| Compound | Space group | System | Theory | Remark | Result | measured |
|---|---|---|---|---|---|---|
| magnesium metavanadate | C2/m | - | DFT (PBEsol) | without LO-TO splitting | highest Γ-point phonon frequency 1009 cm^-1 | highest zone-centre phonon = 922 cm⁻¹ (monoclinic brannerite-type, powder, 300 K, Raman) |
| Mo4Se3Te5 | Pm | -1% isotropic strain within the (001) plane | PBE+D3(BJ) | - | unit-cell parameter a 6.159 Å; unit cell dimension b 3.340 Å; lattice constant c 13.30 Å; ρ_calc 7.682 g/cm³; nearest-neighbor distance averaged over all atoms 2.617 Å; shortest center-to-vertex distance in the Te coordination polyhedron 2.688 Å | - |
| Sc2V2PtCu intermetallic | P4/mmm | - | DFT-LDA | - | average DOS within approximately ±0.2 eV of the Fermi level 0.949 states/eV per atom | - |
| BaAl2HfO6 | P4/mmm | at 5 GPa | revPBE | doubtful | orientationally averaged effective hole mass (harmonic average) 1.814 m0 | - |
| Cd2SSe | P3m1 | - | PET-OMat-S (machine-learned potential) | - | average volume per atom 28.0 Å^3/atom | - |
| Hf2S3Se | P-3m1 | - | PBE+D3(BJ) | - | ΔHf -1.61 eV atom⁻¹ | - |
| TaAs | P-6m2 | +3% biaxial strain in the (0001) plane | DFT-LDA | without LO-TO splitting | highest Γ-point phonon frequency 248 cm^-1 | unstrained TaAs (non-centrosymmetric body-centred tetragonal, I41md): highest zone-centre phonon = 260.9 cm⁻¹ (single crystal, 300 K, polarized Raman scattering) |
| HfZrTi2O8 (hafnium zirconium titanium oxide) | P2 | - | PET-OMat-S (machine-learned potential) | - | average volume per atom 13.0 Å^3/atom | - |
| NiSi2 | Fm-3m | - | DFT (PBEsol) | - | compression modulus 159 GPa | - |
| CoPtNi2Si4 (cobalt platinum nickel silicide) | Pm | - | DFT (r2SCAN) | - | computed electronic band gap 0.00 eV | - |
| ScSbSTe2 | R3m | - | PET-OMat-S+D3(BJ) (machine-learned potential) | - | ΔHf -0.70 eV atom⁻¹ | - |
| HfTi3O8 (hafnium titanium oxide) | C222 | - | DFT (PBEsol) | - | computed electronic band gap 2.27 eV | - |
| aluminium selenide | R3 | - | GLLB-SC | doubtful | orientationally averaged effective hole mass (harmonic average) 0.641 m0 | - |
| BiSbTe3 | P3m1 | P = 0.5 GPa | r2SCAN+D3(BJ) | - | computed electronic band gap 0.38 eV | - |
| SnPtS4 (tin platinum sulfide) | P2/m | -0.5% isotropic strain within the (100) plane | DFT-LDA | - | computed electronic band gap 0.64 eV | - |
| RuSi2 (ruthenium silicide) | Fm-3m | - | CHGNet 0.3.0 (machine-learned potential) | - | lowest zone-centre optic mode frequency (negative when imaginary) -85.75 cm^-1 | - |
| Th2Cu intermetallic | I4/mcm | - | DFT (r2SCAN) | without LO-TO splitting | highest Γ-point phonon frequency 137 cm^-1 | - |
| Ag8Cu7Al intermetallic | P3m1 | +1.5% [11-20] uniaxial strain | DFT (PBE) | - | unit-cell parameter a 2.812 Å; lattice constant c 35.46 Å; ρ_calc 9.025 g/cm³; nearest-neighbor distance averaged over all atoms 2.685 Å; shortest center-to-vertex distance in the Al coordination polyhedron 2.550 Å; longest Al–X distance (X = first-shell neighbor) 2.861 Å | - |
| rhombohedral BaTiO3 | R3m | -1% biaxial strain in the (0001) plane | DFT (PBEsol) | - | E(ε) − E(0) 2.836 meV atom⁻¹; mean in-plane normal stress in the tension-positive convention -3.468 GPa | - |
| Sn2Pb2Se3Te | P4/mmm | - | DFT (PBEsol) | - | average volume per atom 28.8 Å^3/atom | - |
| CsTiICl2 | P4/mmm | -0.75% uniaxial strain along [100] | revPBE | - | net magnetic moment μ 0.40 μB/atom | - |
| chalcopyrite BeGeP2 | - | - | GW (G0W0@PBE) | - | computed min. direct gap 1.814 eV | - |
| SnGe3O8 | C2/m | +1% [001] uniaxial strain | DFT (PBEsol) | - | computed electronic band gap 1.54 eV | - |
| HfN | P63/mmc | - | DFT-LDA | doubtful | mean carrier speed at the Fermi energy 6.619 10⁵ m/s | - |
| ruthenium aluminide | P2_13 | - | DFT (PBE) | - | average volume per atom 14.1 Å^3/atom | RuAl (Pm-3m): volume = 13.39 Å³/atom (diffraction) |
| w-boron nitride | P6_3mc | +3% [0001] uniaxial strain | DFT (r2SCAN) | - | orientationally averaged effective hole mass (harmonic average) 0.662 m0; E(ε) − E(0) 16.14 meV atom⁻¹; stress along the uniaxial loading direction (positive for tension) 28.03 GPa | - |
| gallium(II) telluride | - | two-dimensional crystal, uniaxially strained in-plane by +4%, normal to a shortest lattice vector | HSE06@PBE | - | computed electronic band gap 2.32 eV | - |
| tetragonal PTO | - | +2.4% isotropic strain within the (001) plane | DFT (PBEsol) | - | E(ε) − E(0) 8.126 meV atom⁻¹ | - |
| MnRhGe (manganese rhodium germanide) | P-62m | - | DFT (PBEsol) | - | computed electronic band gap 0.00 eV | - |
| CuMnSb | I-4m2 | +2% biaxial strain in the (100) plane, other dimensions held | DFT (PBE) | - | nearest-neighbor distance averaged over all atoms 2.664 Å; shortest center-to-vertex distance in the Cu coordination polyhedron 2.663 Å; longest Cu–X distance (X = first-shell neighbor) 2.681 Å | - |
| La3PbC (lanthanum lead carbide) | Pm-3m | - | PET-MAD-S 1.6 (machine-learned potential) | - | GH 39.70 GPa; Young's modulus (Voigt–Reuss–Hill average) 98.95 GPa; stiffness matrix element C11 122.9 GPa; stiffness matrix element C12 35.98 GPa; stiffness matrix element C44 37.37 GPa; Poisson's ratio from the Hill-averaged bulk and shear moduli 0.246 | - |
| CdZnSeTe | R3m | +2.4% isotropic strain within the (10-10) plane | DFT (r2SCAN) | - | E(ε) − E(0) 8.172 meV atom⁻¹; mean in-plane normal stress in the tension-positive convention 1.875 GPa | - |